DFT results

- NaCl-type calcium monoselenide, +2.25% uniaxial strain along [001], other dimensions held: PBE direction-averaged hole mass mh (harmonic mean) 0.408 m_e, energy relative to the unstrained structure 4.032 meV atom⁻¹, stress along the uniaxial loading direction (positive for tension) 2.039 GPa
- trigonal AuCuIn₂ [P-3m1, No. 164]: PBEsol (remark: without LO-TO splitting) highest Γ-point phonon frequency 209 cm⁻¹
- cubic barium dichloride [Fm-3m, No. 225], on the lattice of SrCl2: PBE+D3(BJ) bulk modulus B0 58 GPa; vs expt.: unstrained BaCl2 (Pnma): bulk modulus = 47.2 GPa
- Heusler Cu₂InTi [Fm-3m, No. 225]: PBEsol average volume per atom 14.6 Å³/atom; vs expt.: volume = 15.05 Å³/atom (diffraction)
- chalcopyrite-type LiN₂P, at 15 GPa: PBEsol+D3 direction-averaged hole mass mh (harmonic mean) 1.226 m_e
- cubic F₈Hg₃Pb [Pm-3m, No. 221]: PBEsol (remark: doubtful) ν (Hill average) 0.421, vt (polycrystal) 1.333 km s⁻¹, Debye temperature (elastic) 183.3 K
- TaMo3 [P4/mmm]: LDA (remark: doubtful) density of electronic states g(E) within roughly 0.2 eV on either side of the Fermi level 0.520 states/eV per atom
- gamma′-Co₃Ta: LDA density of electronic states g(E) within roughly 0.2 eV on either side of the Fermi level 0.944 states/eV per atom, mean Fermi velocity ⟨vF⟩ 2.663 10⁵ m/s